DFT results

Calculations on orthorhombic Zn₂MgTe₃ (Imm2) ((001) in-plane biaxial strain of +3%, no out-of-plane cell relaxation) with GGA-PBEsol (remark: doubtful) yield an average high-frequency dielectric constant of 7.837 and a n∞ (orientational average) of 2.800.
Calculations on hexagonal Hg₃Mg₃As₂P (P6̄) with GGA-PBE yield an E_f of -0.15 eV atom⁻¹.
Calculations on trigonal Hg₂CdSTe₂ (P3m1) with MACE-MPA-0 (machine-learned potential) yield a wavenumber of the lowest-lying optical phonon at the Brillouin zone centre (negative if imaginary) of 20.54 1/cm.
With r²SCAN+SOC, we obtain for a nanosheet of CuC₂N₂S₂ an electronic density of states near the Fermi level (within about 0.2 eV) of 0.207 states/eV per atom.
With rigid-ion Morse (force field), we obtain for Ca2TiSiO6 (Fm-3m) a volume per atom of 10.5 Å^3/atom. Measurements on it find a volume of 10.17 Å³/atom (diffraction).
Calculations on trigonal SnTiSe₄ (P3̄m1) with PBE+D3(BJ) yield an electronic density of states near the Fermi level (within about 0.2 eV) of 0.209 states/eV per atom.
With LDA, we obtain for rhombohedral ordered In₀.₅Ga₀.₂₅Al₀.₂₅Sb (R3m) ([112̄0] axis strained uniaxially by -1.5%) an E_strain of 1.509 meV/atom and a uniaxial stress (+ tensile, − compressive) of -1.069 GPa.
With MACE-MPA-0 (machine-learned potential), we obtain for FeCoSn2 (P6/mmm) (+1.2% biaxial strain in the (0001) plane) a volume per atom of 17.7 Å^3/atom.
Calculations on trigonal ordered Si₀.₃₇₅Ge₀.₆₂₅ (P3m1) with MS2 yield an E_f of 0.04 eV atom⁻¹.
Calculations on cubic AlV₆As (Pm3̄) with SevenNet-l3i5 (machine-learned potential) yield a Voigt–Reuss–Hill shear modulus of 45.68 GPa, a modulus of elasticity (Hill average) of 125.4 GPa, a stiffness matrix element C11 of 222.0 GPa, a stiffness matrix element C12 of 134.3 GPa, a stiffness matrix element C44 of 46.94 GPa and a VRH Poisson's ratio of 0.372.
With PBE+D3(BJ), we obtain for NaAuClI (Pmm2) (on the lattice of CuAuClI) a mean distance between the sodium site and the 8 closest atoms of 2.792 Å.
Calculations on tetragonal Cr₃P (I4̄2m) with PET-OMat-S (machine-learned potential) yield a K0 of 222 GPa.
With SevenNet-0 (machine-learned potential), we obtain for V6CN2 (P312) a Voigt–Reuss–Hill shear modulus of 73.20 GPa, a modulus of elasticity (Hill average) of 198.9 GPa, a stiffness matrix element C11 of 318.6 GPa, a stiffness matrix element C12 of 181.8 GPa, a stiffness matrix element C13 of 196.9 GPa and a stiffness matrix element C33 of 317.2 GPa.
Calculations on tetragonal ordered Hf₀.₅Zr₀.₅O₂ (P4̄m2) with optB88-vdW yield a volume per atom of 11.4 Å^3/atom.
Calculations on β-HfNBr (R-3m) with r²SCAN+rVV10 (remark: without LO-TO splitting) yield a highest phonon wavenumber at q = 0 (without LO–TO splitting) of 621 1/cm.
Calculations on cubic Ge₃N₄ (I4̄3d) (+2.4% axial strain along [110] at fixed cross-section) with GGA-PBEsol (remark: doubtful) yield a hole effective mass mh* harmonically averaged over directions of 1.464 m0.
With GGA-PBEsol, we obtain for polar orthorhombic ZrO₂ ([001] axis strained uniaxially by +2.4%) a volume per atom of 11.4 Å^3/atom. When unstrained ZrO2 (Pca21) is measured, the volume is 11.28 Å³/atom (diffraction).
Calculations on monoclinic AlGaNP (Pm) ([010], [100] shear strain component = +2.25%) with GGA-PBE yield an electronic density of states near the Fermi level (within about 0.2 eV) of 0.073 states/eV per atom, an E_strain of 1.288 meV/atom and a shearing stress (τ) of 1.167 GPa.
Calculations on TiNb7 (P2/m) with r²SCAN yield a volume per atom of 17.8 Å^3/atom.
Calculations on rhombohedral ordered ScIn₀.₅Al₀.₅O₃ (R3) (at p = 2 GPa) with r²SCAN yield a lattice constant a of 5.222 Å, a c-axis length of 13.94 Å, a ρ_calc of 4.961 g/cm3, an average nearest-neighbor distance of 1.972 Å, a minimum first-shell distance around O of 1.900 Å and a distance from oxygen to the furthest atom in its first coordination sphere of 2.275 Å.
Calculations on orthorhombic Sn₃Hf₂O₁₀ (Cmmm) with MACE-MPA-0 (machine-learned potential) yield an E_f of -2.55 eV atom⁻¹.
With LDA, we obtain for orthorhombic ordered W₀.₅Mo₀.₅N (Pmm2) ((010) biaxial strain, ε = +1.5%) a N(EF) of 0.554 states/eV per atom and a ⟨vF⟩ of 5.086 10⁵ m/s.
With LDA, we obtain for Cr3NiPb4 (P-3m1) (remark: doubtful) an electronic density of states near the Fermi level (within about 0.2 eV) of 0.676 states/eV per atom, a near-EF spin polarization of -10.19 % and a largest atomic spin magnetic moment of 3.896 Bohr magnetons.
Calculations on alpha-Sn (Fd3̄m) (at p = 1.5 GPa) with RPBE (remark: without LO-TO splitting) yield a highest phonon wavenumber at q = 0 (without LO–TO splitting) of 179 1/cm. Measurements on Sn (alpha (diamond cubic), Fd-3m) find a highest zone-centre phonon of 196.7 cm⁻¹ (film, 300 K, Raman mapping).
With LDA, we obtain for γ-CuBr (F4̄3m) ([110] axis strained uniaxially by +1.6%) (remark: doubtful: the cell may not be fully relaxed) an E_strain of 0.576 meV/atom and a uniaxial stress (+ tensile, − compressive) of 0.362 GPa.
Calculations on Sc3InN4 (Pm-3m) (-2.4% biaxial strain in the (001) plane, other dimensions held) with CHGNet 0.3.0+D3(BJ) (machine-learned potential) yield an E_strain of 17.36 meV/atom and a half-trace of the in-plane stress tensor (compression negative) of -10.94 GPa.
With GGA-PBEsol, we obtain for monoclinic PbGe₄Si₇ (Cm) an E_f of 0.12 eV atom⁻¹.
With GGA-PBE, we obtain for orthorhombic NbTa₂HfO₈ (Imm2) ((100) biaxial strain, ε = +0.8%) a volume per atom of 12.4 Å^3/atom.
Calculations on a sheet of InSbS3 (on the lattice of BiSbS3) with HSE yield a theoretical smallest direct gap of 1.914 eV.
Calculations on rhombohedral BiNbLi₂O₆ (R3̄) with PET-MAD-S 1.6 (machine-learned potential) yield a volume per atom of 11.1 Å^3/atom.
With GGA-PBEsol, we obtain for TaNbC2 (P4/mmm) an E_f of -0.66 eV atom⁻¹.
Calculations on SnSiTe (P4/nmm) with rev-vdW-DF2 yield a K0 of 38 GPa.